- L10 NiFe, [001] axis strained uniaxially by +0.75%: CHGNet 0.3.0 (machine-learned potential) lowest ω<sub>opt</sub>(Γ) (< 0 if imaginary) 132.7 1/cm
- ZrNb<sub>4</sub>C<sub>2</sub>N<sub>3</sub> [R-3m, #166]: PBE mass density 7.770 g/cm3, average nearest-neighbor distance 2.221 Å, a-axis length 3.176 Å, unit-cell parameter c 38.82 Å, average distance from the Zr site to its 6 nearest neighbors 2.321 Å
- Ga3N2Sb [P3m1]: PBE (remark: doubtful) electronic density of states near the Fermi level (within about 0.2 eV) 0.222 states/eV per atom
- PtCu3Sn4 [P2/m]: PET-OMat-S (machine-learned potential) (remark: without LO-TO splitting) ω<sub>max</sub>(Γ) 235 1/cm
- ZrTi3N4 [Cmmm]: r2SCAN electronic density of states near the Fermi level (within about 0.4 eV) 0.401 states/eV per atom
- Bi2TeSe [P3m1]: GFN1-xTB (tight binding) (remark: without LO-TO splitting) ω<sub>max</sub>(Γ) 212 1/cm
- NbMoS<sub>4</sub> [P-3m1, #164], biaxial ε<sub>∥</sub> = +0.8%, (0001) plane: r2SCAN+D3(BJ) a-axis length 3.276 Å, unit-cell parameter c 24.36 Å, mass density 4.652 g/cm3, average nearest-neighbor distance 2.441 Å, shortest S–neighbor distance in the first coordination shell 2.425 Å, longest S–X distance (X = first-shell neighbor) 2.459 Å
- ordered CdSe<sub>0.25</sub>Te<sub>0.75</sub> [I-42m, #121]: r2SCAN enthalpy of formation -0.60 eV atom⁻¹
- In<sub>3</sub>ScAl<sub>2</sub>N<sub>6</sub> [P31m, #157], [11-20] axis strained uniaxially by -1.6%: AM05 electron effective mass 0.19 m_0
- wurtzite indium(III) phosphide [P6<sub>3</sub>mc, #186]: HSE06 calculated minimum direct band gap 1.411 eV [expt.: InP (P63mc): band gap 1.42 eV (nanostructure, 300 K, photoluminescence)]
- Hg2Ca2AsSb [P4mm]: PBE enthalpy of formation -0.54 eV atom⁻¹
- lanthanum orthotantalate [P2/c, #13]: PBEsol average distance from the La site to its 8 nearest neighbors 2.491 Å
- Ta<sub>2</sub>WMoSe<sub>8</sub> [P3m1, #156]: LAK (remark: doubtful: it includes the strain energy of another functional's geometry) enthalpy of formation -0.66 eV atom⁻¹
- Co<sub>7</sub>Cu [C2/m, #12]: PBEsol electronic density of states near the Fermi level (within about 0.2 eV) 1.081 states/eV per atom, spin polarization near the Fermi level -71.76 %, maximum local spin moment 1.668 Bohr magnetons
- AgInSeS [I2<sub>1</sub>2<sub>1</sub>2<sub>1</sub>, #24]: PBE a-axis length 5.986 Å, b 6.102 Å, unit-cell parameter c 11.78 Å, mass density 5.152 g/cm3, average nearest-neighbor distance 2.558 Å
- ordered Mg<sub>0.25</sub>Zn<sub>0.75</sub>O [Pm, #6]: BLYP energy per atom referenced to the Cc atomic arrangement 0.134 meV per atom
- WMoS4, sheet: PET-OMAD-S (machine-learned potential) enthalpy of formation -0.94 eV atom⁻¹
- PbIn [R-3m], on the lattice of HgIn: PBEsol ρλ perpendicular to the c-axis 7.176 10⁻¹⁶ Ω m², c-axis resistivity–mean free path product 6.125 10⁻¹⁶ Ω m²
- TiMo<sub>2</sub>CrB<sub>4</sub> [Amm2, #38], biaxial ε<sub>∥</sub> = +2%, (100) plane: PBE longest Mo–X distance (X = first-shell neighbor) 2.473 Å, strain perpendicular to the (100) plane -0.966 %
- GaTe, sheet, +0.75% biaxial strain in its plane: PBE (remark: doubtful) electron effective mass 0.29 m_0
- GeSi<sub>2</sub>N<sub>4</sub> [R3m, #160], biaxial ε<sub>∥</sub> = +3.6%, (11-20) plane: GFN1-xTB (tight binding) mean atomic volume 10.0 A^3/atom
- ScZnAlO4 [R3m]: PET-OMAD-S (machine-learned potential) lowest ω<sub>opt</sub>(Γ) (< 0 if imaginary) 104.7 1/cm
- ordered PbGe<sub>2.5</sub>Si<sub>2.5</sub> [P3m1, #156]: PBEsol electronic density of states near the Fermi level (within about 0.4 eV) 0.124 states/eV per atom
- NbWSe<sub>4</sub> [P-6m2, #187], +3.6% biaxial (0001) strain at constant perpendicular cell length: r2SCAN electronic density of states near the Fermi level (within about 0.2 eV) 0.474 states/eV per atom
- As<sub>2</sub>Os<sub>2</sub>O<sub>7</sub> [Fd-3m, #227]: PBEsol enthalpy of formation -0.93 eV atom⁻¹
- lead zirconate titanate 50/50 [Pmm2, #25]: HSEsol (remark: doubtful: the result may have an error that comes from the set-up or the analysis) calculated energy gap 3.34 eV
- HfSiC<sub>2</sub> [R3m, #160]: PBEsol (remark: doubtful) hole effective mass (harmonic mean over directions) 1.122 m_0
- hcp hafnium metal: r2SCAN electronic density of states near the Fermi level (within about 0.2 eV) 0.668 states/eV per atom, average v<sub>F</sub> 4.602 10⁵ m/s
- InAlPAs [P3m1]: PBE+D3 mean atomic volume 24.5 A^3/atom
- NiAl [C2/m]: LDA mean atomic volume 11.8 A^3/atom [expt.: NiAl (Pm-3m): volume 11.96 Å³/atom (diffraction)]
- SiSn [Fm-3m]: SCAN electronic density of states near the Fermi level (within about 0.2 eV) 0.503 states/eV per atom, average v<sub>F</sub> 13.24 10⁵ m/s
- Ba<sub>2</sub>F<sub>2</sub>ClI [P4mm, #99], [110] axis strained uniaxially by +0.5%: HSE06@PBE calculated minimum direct band gap 5.504 eV